Simulation summary

Within PBEsol, CuRuAl2 in P4/mmm ((4,4) superlattice) is found to have a V/N of 13.1 Å³ per atom.
CaCoSi in P4/nmm was studied in PBEsol, where its V/N equals 18.1 Å³ per atom.
cubic barium zirconium oxide in Pm-3m was studied in MS-PBEl, where its V/N equals 15.1 Å³ per atom. Measurements on it find a volume of 14.73 Å³/atom (diffraction).
CdHgSe2 in P4/nmm (4 + 4 superlattice) was studied in r²SCAN, where its V/N equals 23.5 Å³ per atom.
BaSrAg4Al2 in Amm2 ((1,1) superlattice) was studied in PBEsol, where its V/N equals 24.0 Å³ per atom.
Within HSE06, Zn2SeS in P4/mmm ((1,1) superlattice) is found to have a V/N of 17.7 Å³ per atom.
Within r²SCAN, Zr6Ga2CN in C2/m (1 + 1 superlattice) is found to have a V/N of 17.5 Å³ per atom.
Cs5KSbAs in P-6m2 ((1,1) superlattice) was studied in PET-OMat-S (machine-learned potential), where its V/N equals 52.8 Å³ per atom.